Computed values

According to MACE-MPA-0 (machine-learned potential), tetragonal WPd$_{3}$Cu$_{2}$ in P4/mmm, tetragonal has a single-crystal elastic constant C44 of 109.8 GPa, a Voigt-Reuss-Hill Poisson ratio ν$_{VRH}$ of 0.314, a polycrystalline P-wave velocity of 4.624 km s⁻¹, a shear sound speed (polycrystalline) of 2.407 km s⁻¹ and a Debye temperature Θ$_{D}$ from the average sound velocity of 330.3 K.

At the PET-OMAD-S (machine-learned potential) level, tetragonal HfTaAu in P4/nmm, tetragonal shows a single-crystal elastic constant C44 of 71.73 GPa, a Voigt-Reuss-Hill Poisson ratio ν$_{VRH}$ of 0.335, a polycrystalline P-wave velocity of 3.720 km s⁻¹, a shear sound speed (polycrystalline) of 1.853 km s⁻¹ and a Debye temperature Θ$_{D}$ from the average sound velocity of 234.5 K.

At the MACE-MPA-0 (machine-learned potential) level, hexagonal Zr$_{2}$V$_{3}$Pt in P6$_{3}$/mmc, hexagonal shows a single-crystal elastic constant C44 of 45.20 GPa, a Voigt-Reuss-Hill Poisson ratio ν$_{VRH}$ of 0.353, a polycrystalline P-wave velocity of 4.765 km s⁻¹, a shear sound speed (polycrystalline) of 2.270 km s⁻¹ and a Debye temperature Θ$_{D}$ from the average sound velocity of 295.6 K.

According to PET-OMat-S (machine-learned potential), hexagonal Hf$_{3}$Pd$_{2}$CuZn$_{3}$ in P$\bar{6}$2m, hexagonal has a single-crystal elastic constant C44 of 69.50 GPa and a Voigt-Reuss-Hill Poisson ratio ν$_{VRH}$ of 0.333.

According to PET-OMat-S (machine-learned potential), In5NP3As in R3m has a single-crystal elastic constant C44 of 26.71 GPa, a Voigt-Reuss-Hill Poisson ratio ν$_{VRH}$ of 0.291, a Vickers hardness (empirical model) of 4.471 GPa, a polycrystalline P-wave velocity of 4.464 km s⁻¹, a shear sound speed (polycrystalline) of 2.423 km s⁻¹ and a Debye temperature Θ$_{D}$ from the average sound velocity of 275.7 K.

According to PET-OMAD-S (machine-learned potential), trigonal Hg$_{2}$Zn$_{2}$SeTe$_{3}$ in P3m1, trigonal has a single-crystal elastic constant C44 of 14.04 GPa, a Voigt-Reuss-Hill Poisson ratio ν$_{VRH}$ of 0.336, a polycrystalline P-wave velocity of 3.145 km s⁻¹, a shear sound speed (polycrystalline) of 1.562 km s⁻¹ and a Debye temperature Θ$_{D}$ from the average sound velocity of 168.3 K.

Experimentally, AgGaSe2 (I-42d) has a C44 of 21.2 GPa (inelastic neutron scattering) and a Debye temperature of 156 K (chalcopyrite). According to DFT (r2SCAN), chalcopyrite AgGaSe$_{2}$ in I$\bar{4}$2d, tetragonal has a single-crystal elastic constant C44 of 21.02 GPa, a Voigt-Reuss-Hill Poisson ratio ν$_{VRH}$ of 0.362, a polycrystalline P-wave velocity of 3.820 km s⁻¹, a shear sound speed (polycrystalline) of 1.775 km s⁻¹ and a Debye temperature Θ$_{D}$ from the average sound velocity of 203.9 K.

According to hybrid DFT (HSE06), tetragonal CsRbCa$_{2}$Bi$_{2}$ in P4mm, tetragonal has a single-crystal elastic constant C44 of 5.70 GPa, a Voigt-Reuss-Hill Poisson ratio ν$_{VRH}$ of 0.272, a polycrystalline P-wave velocity of 2.531 km s⁻¹, a shear sound speed (polycrystalline) of 1.416 km s⁻¹ and a Debye temperature Θ$_{D}$ from the average sound velocity of 132.3 K.